Simulation summary

Compound; Symmetry; Case; Theory; Remark; Result; measured
CaLa2Sn; No. 123; -; r2SCAN meta-GGA; -; cell volume per atom 32.1 Å3/atom; -
PtZrS3; No. 11; -; a learned potential, on a structure that the potential relaxed and DFT didn't; -; "V_MLIP (MLIP-relaxed geometry, not DFT-relaxed) 20.21 Å3/atom; energy of formation ΔE_f from a machine-learned interatomic potential at the geometry optimized with that potential rather than DFT -1.062 eV per atom; machine-learned force field energy above the hull of competing phases (MLFF-optimised geometry, not optimised by DFT) 154 meV/atom"; -
Ba3Pb5S8; No. 166; -; r2SCAN+rVV10, averaged at 300 K; -; avg. m_h* 0.22 m_e; -
MoO3; P21; -; HSE06+D3, of the electrons alone, at long wavelengths; -; "refr. index 2.167; optical anisotropy Δn 0.340"; MoO3 (Pnma): refractive index 2.3
L10 PtCd; -; -; r2SCAN meta-GGA; -; cell volume per atom 17.0 Å3/atom; -
KAg2PS4; No. 121; -; at 0 K, r2SCAN; -; "maximum clamped Pockels coefficient r^S 4.93 pm/V; clamped Pockels figure of merit n³r maximised over direction 60.6 pm/V; largest clamped electro-optic figure of merit n³r/ε with ε along the field 6.56 pm/V"; -
Ga(NH3)F3; No. 39; -; r2SCAN+rVV10; -; "density 3.40 g/cc; formation energy with respect to competing phases -16 meV/atom; crystal binding energy relative to isolated atoms 3.93 eV per atom"; -
BaBeSb2; No. 129; -; r2SCAN+rVV10; -; cell volume per atom 28.0 Å3/atom; -
Na2AuC6; No. 164; wavelength: 633, thickness: 10; GGA-PBE; -; "b* color value (+ yellow, − blue) -25; chroma 26; solar absorptivity of a planar surface 56 %; visible light transmittance of a 10 nm thick film 87 %; width of the hyperbolic energy window 0.77 eV"; -
TaNiP2; No. 194; -; r2SCAN meta-GGA; -; cell volume per atom 14.0 Å3/atom; -
RhIrP; No. 216; -; r2SCAN, from the optical spectrum; -; ħω_p (Drude) 7.40 eV; -
Cu2FeGaS4; No. 82; -; HSE06 hybrid DFT; -; calculated band gap E_g 1.25 eV; -
PtHf2Se4S2; No. 12; -; r2SCAN+D4; -; calculated band gap E_g 1.04 eV; -
Rb2Pd3S4; Fmmm; -; r2SCAN meta-GGA; -; cell volume per atom 25.0 Å3/atom; -
BaBeS2; No. 122; -; r2SCAN meta-GGA; -; magnetic moment 0.00 μB/atom; -
ordered Cd0.75Zn0.25Se; No. 215; -; r2SCAN+rVV10; -; "density 5.57 g/cc; formation energy with respect to competing phases 9 meV/atom; crystal binding energy relative to isolated atoms 2.80 eV per atom"; -
CaSiB; No. 187; -; r2SCAN, for the best-conducting or the mean polarisation; -; interband onset energy (interband ε₂ = 1, best-conducting or average polarisation) 1.04 eV; -
ZrPO3N; No. 46; -; r2SCAN+rVV10; -; cell volume per atom 10.8 Å3/atom; -
Pb2TmSbO6; No. 148; -; r2SCAN meta-GGA; 4f levels left out; calculated band gap E_g 3.34 eV; -
Pd5Ga3; No. 65; species: O2; r2SCAN meta-GGA; -; "energy released on O2 uptake 6.04 eV per molecule; relative mass taken up as O2 in the first step 1.6 %"; -
CsWO2F3; No. 46; -; r2SCAN meta-GGA; -; static ε_r 7.6; -
hexagonal BaBr2; -; -; r2SCAN+rVV10; -; formation energy from the elements -2.56 eV per atom; BaBr2 (Pnma): formation enthalpy -757.2 kJ/mol (quoted from a thermochemical compilation)
Cu2HgSiS4; I-4; -; r2SCAN meta-GGA; -; cell volume per atom 19.3 Å3/atom; -
Bi(NH2)S; Immm; -; optB86b-vdW; -; chain–chain binding energy E_bind 431 meV/Å; -
ThVB4; Pbam; -; r2SCAN meta-GGA; -; magnetic moment 0.00 μB/atom; -
BaSrGe6; P-6m2; -; r2SCAN meta-GGA; -; "width of the hyperbolic energy window 1.42 eV; chroma 2; CIELAB lightness 78; a* value -1; b* color value (+ yellow, − blue) -2; minimum plasma frequency over polarization directions 2.50 eV"; -
MgH; No. 164; -; r2SCAN meta-GGA; -; "density 1.70 g/cc; crystal binding energy relative to isolated atoms 2.01 eV per atom; total DOS at the Fermi energy 0.13 per eV per atom"; -
GaSe; C2/m; -; r2SCAN+D4; -; cell volume per atom 27.4 Å3/atom; GaSe (P63/mmc): volume 24.13 Å³/atom (diffraction)
Ca3HgO4; No. 164; -; r2SCAN+rVV10; -; calculated band gap E_g 2.62 eV; -
Na2Ta2O5; P42/mmc; -; r2SCAN meta-GGA; -; "spectral width of the transparent region above the lowest plasmon frequency 2.38 eV; width of the hyperbolic energy window 0.70 eV; chroma 54; CIELAB lightness 49; a* value 38; b* color value (+ yellow, − blue) 38"; -
Na2InSn; P4/mmm; -; r2SCAN+rVV10; -; "density 4.60 g/cc; formation energy with respect to competing phases 72 meV/atom; crystal binding energy relative to isolated atoms 2.29 eV per atom; total DOS at the Fermi energy 0.39 per eV per atom"; -
UV2O8; No. 35; -; r2SCAN meta-GGA; -; formation energy from the elements -2.71 eV per atom; -